First-principles data

Ba2ZrTaO6 (Fm-3m)
functional: r2SCAN meta-GGA
enthalpy of formation: -3.4 eV per atom

ordered In0.5Ga0.5P (P3m1, #156), neutral phosphorus monovacancy (V_{P}) (site 1 of 6), 36-atom cell
functional: PW91
remark: doubtful
total spin magnetic moment of the cell: 0.386 Bohr magnetons
largest local spin magnetic moment μ_spin: 0.027 Bohr magnetons

NbO5Ta (Pmn21, #31), (100) surface, 9.6 Å film
functional: HSE06@PBE
calculated E_g: 4.1 eV

CoNiSi4 (R-3m, #166), (11-20) surface, 7.6 Å film
functional: DFT (PBE)
remark: doubtful
density of electronic states g(E) within roughly 0.2 eV on either side of the Fermi level: 0.403 states/eV per atom

Al2O4Zn spinel (Fd-3m, #227)
functional: DFT (PBE)
mass per unit volume: 4.454 g/cc
average nearest-neighbour interatomic distance: 1.939 Å
a-axis lattice constant: 8.177 Å
average bond length from Zn to its 4 closest atoms: 1.975 Å
experiment: density = 4.55 g/cm³ (gahnite), a = 8.085 Å (diffraction)

Cu2HgBr4 (I-42m)
functional: r²SCAN+D4
calculated widest gap in the density of states around E_F: 0.324 eV
calculated electronic gap between occupied and empty levels: 0.324 eV

C6Li (P6/mmm, #191), (10-10) surface, 3.7 Å film
functional: rSCAN
density of electronic states g(E) within roughly 0.2 eV on either side of the Fermi level: 0.166 states/eV per atom

SiTa2 (Fm-3m, #225), neutral tantalum monovacancy (V_{Ta}), 24-atom cell
functional: DFT (PBE)
density of electronic states g(E) within roughly 0.4 eV on either side of the Fermi level: 0.643 states/eV per atom

1T-S2Sn, sulfur-site iodine (I_{S}), under +1.6% of biaxial strain in the (0001) plane, 1 in 18
functional: DFT-LDA
remark: doubtful: it includes the strain energy of another functional's geometry
substitution energy: 0.3 eV

TiPdZn2 (P4/mmm), (110) surface, 6.4 Å film
functional: DFT (PBE)
density of electronic states g(E) within roughly 0.2 eV on either side of the Fermi level: 0.823 states/eV per atom

CoFe2Ni2 (I4/mmm, #139)
functional: DFT (PBEsol)
density of electronic states g(E) within roughly 0.4 eV on either side of the Fermi level: 1.179 states/eV per atom
electron spin polarization in an energy window around E_F: -26.20 %
largest local spin magnetic moment μ_spin: 2.425 Bohr magnetons

FeCo4Ni3 (P-4m2), neutral Ni-on-Fe antisite, 32-atom cell
functional: DFT (PBEsol)
density of electronic states g(E) within roughly 0.4 eV on either side of the Fermi level: 1.053 states/eV per atom
electron spin polarization in an energy window around E_F: -60.41 %
total spin magnetic moment of the cell: 42.06 Bohr magnetons
largest local spin magnetic moment μ_spin: 2.666 Bohr magnetons

GeSSe (Pc)
functional: PET-OMAD-S+D3(BJ) (machine-learned potential)
enthalpy of formation: -0.3 eV per atom

ordered BiTa1.5Nb0.5Ge2Sb (I4mm, #107)
functional: PBE+rVV10L
remark: doubtful: it includes the strain energy of another functional's geometry
enthalpy of formation: -0.1 eV per atom

Ge5S3Se3Sn, 2D form
functional: HSE06 hybrid DFT
remark: doubtful: the step to a band edge, which was taken from another method's bands, may not hold here
valence band maximum below the vacuum level: 4.6 eV

ordered Mg0.25Cd0.25Zn0.375Hg0.125Te (Cm, #8)
functional: DFT (PBE)
harmonic average of the effective mass of holes over crystal directions: 0.196 m_e
mixing energy relative to MgCdHg2Te4 and MgCdZn2Te4 in the Pmm2 structure: 1.539 meV atom⁻¹